CaLa4Ag5 (P4/mmm, #123), neutral Ag-on-Ca antisite defect, pure-element reservoirs, 40-atom supercell by DFT (PBEsol) → formation energy 1.0 eV
In6PSb5 (C2, #5), (100)-oriented surface, film thickness 6.8 Å by SevenNet-0+D3(BJ) (machine-learned potential) → surface energy 0.5 J/m2
CdZn3Sn2O8 (R-3m, #166), neutral Cd-on-Sn antisite defect, pure-element reservoirs, 28-atom supercell by WC (remark: doubtful: it includes the strain energy of another functional's geometry) → formation energy 3.8 eV
Ti2Pd3 (Cmcm, #63) by optPBE-vdW → density of states within about 0.4 eV of the Fermi level 0.940 states/eV per atom
BeHgZnS3 (Imm2, #44), (100)-oriented surface, film thickness 7.4 Å by HSE06 hybrid DFT → mean distance to the nearest neighbour 2.218 Å, distance between the film's outermost nuclei 6.264 Å, shortest distance between two atoms 2.044 Å
ZrSeS (Imma, #74) by r2SCAN meta-GGA → density 4.438 g/cm³, mean distance to the nearest neighbour 2.614 Å, lattice constant a 7.462 Å, lattice constant b 7.656 Å, lattice constant c 10.60 Å, mean distance from S to its 3 nearest neighbours 2.574 Å
BaSn2Ge2 (I4/mmm), Ca substituting for Ba, 1 in 5 by MACE-MPA-0 (machine-learned potential) (remark: doubtful: it relaxed to a cell whose proportions differ from the given one's by over 8%) → substitution energy 0.6 eV
LaCuZr2N4 (P21/m), Zn substituting for Cu, 1 in 4 by HSE06 hybrid DFT → calculated widest gap near the Fermi level 0.541 eV, calculated gap between filled and empty levels 0.000 eV
Cu3Ge (Pm-3m, #221), (111)-oriented surface, film thickness 14.8 Å by DFT (PBEsol) → density of states within about 0.2 eV of the Fermi level 0.328 states/eV per atom
Pd2AuBi4 (R-3m, #166), (10-11)-oriented surface, film thickness 3.9 Å by MACE-MPA-0 (machine-learned potential) → surface energy 0.3 J/m2
HgZn2S2Se (P3m1, #156), Ag-on-Hg substitution, 1 in every 4 substituted by r²SCAN+D3(BJ)-ATM (remark: doubtful: the moment doesn't fit the electron count, so bands are partly filled on this k-mesh) → net spin moment of the cell 0.556 μB, largest spin moment on one atom 0.089 μB
BaS3 (Aea2) by DFT-LDA → calculated band gap 0.9 eV; vs lab value: BaS3 (P-421m): band gap = 2.51 eV (nanostructure, diffuse reflectance)
GaAlP2 (R-3m, #166), (11-20)-oriented surface, film thickness 9.6 Å by DFT-LDA → electron affinity 4.5 eV
antifluorite Be2C by r2SCAN meta-GGA → bulk modulus 207 GPa
NbV3Te8 (R-3m, #166) by HSE06+D3(BJ) → net magnetic moment 0.4 μB/atom
WMo5C3 (Cm, #8), neutral Mo-site vacancy (site 4 of 5), pure-element reservoirs, 36-atom supercell by DFT (PBEsol) → formation energy 2.8 eV